At the r2SCAN+D3(BJ) level, a (10-10) film of SiO2 (about 7 Å thick, with Se for the outermost O) shows an electron affinity χ of 4.53 eV.
At the WC level, a 2D sheet of HfZrSe4 (space group C2/m) (1L) shows a theoretical band gap Eg of 0.34 eV.
At the PBEsol level, AlFe2Si (110) (space group Fm-3m) (slab thickness = 3.9 Å) (remark: doubtful) shows a mean NN distance of 2.411 Å, a slab thickness between the outermost nuclei of 2.718 Å and a shortest interatomic contact of 2.373 Å.
At the vdW-DF level, a sheet of WMoTe4 (space group Pmma) (2 layers) shows a cleaving energy of 0.28 J m-2.
According to PBEsol+D3(BJ), α-Ga2O3 (0001) (space group R-3c) (slab thickness = 9.1 Å) has an electron affinity χ of 4.49 eV. Measurements on Ga2O3 (β) find an electron affinity of 4 eV (bulk).
According to PBEsol, TaNbSb2 (010) (space group Imm2) (slab thickness = 7.4 Å) has a mean NN distance of 2.750 Å, a slab thickness between the outermost nuclei of 6.043 Å and a shortest interatomic contact of 2.626 Å.
According to PBE, B2 CoTi (110) (slab thickness = 4.2 Å) has a maximum atom-resolved spin moment of 0.000 Bohr magnetons.
According to PBEsol, Ga3N2As (space group P3m1) has a density of states N(E) averaged over approximately EF ± 0.4 eV of 0.125 states/eV per atom.
According to vdW-DF-cx, Ag2Se (space group P212121) has a theoretical E_gap (HOMO-LUMO) of 0.000 eV.
According to LDA, a neutral germanium vacancy (VGe) in GeSi2C2Sn (space group Cm) (36-atom host supercell, chemical potentials taken from the elemental phases) has a formation enthalpy of 1.16 eV.
According to PBEsol, Fe substituting for Ru (next to 4 Ni, 6 Ru and 4 Ti) in Ti4Ru5Ni (space group P4/mmm) (10% Fe) has a density of states N(E) averaged over approximately EF ± 0.4 eV of 0.691 states/eV per atom, a near-EF spin polarization of -25.30 %, a cell spin magnetic moment of 4.519 Bohr magnetons and a maximum atom-resolved spin moment of 2.381 Bohr magnetons.
At the r2SCAN+D3(BJ) level, a neutral sulfur vacancy (VS) (site 3 of 4) in Zr3PtS4Te4 (space group Pm) (24 atoms per supercell) shows an average outward displacement of the defect's nearest neighbors of 0.045 Å and a maximum change in position of a host atom of 0.070 Å.
According to r²SCAN, a neutral cadmium vacancy (VCd) in Ag3Cd (space group P63/mmc) (24 atoms per supercell) has an average outward displacement of the defect's nearest neighbors of -0.043 Å and a maximum change in position of a host atom of 0.056 Å.
According to PBE, CaRbF3 (space group Pm-3m) has an atomic volume of 18.4 Å³ per atom. Measurements on it find a volume of 17.56 Å³/atom (diffraction).
At the SevenNet-l3i5+D3(BJ) (machine-learned potential) level, a neutral Mo vacancy (site 1 of 4) in Mo4SSe7 (space group P3m1) (36-atom cell, from the pure elements) shows a formation enthalpy of 3.56 eV.
At the optB88-vdW level, a bismuth atom occupying a tellurium lattice site (BiTe) in Ga2TeSe (space group R3m) (-1% biaxial strain in the (0001) plane (indexed on the ordered cell), 1 in 7) (remark: doubtful: it includes the strain energy of another functional's geometry) shows a substitutional energy of 1.36 eV.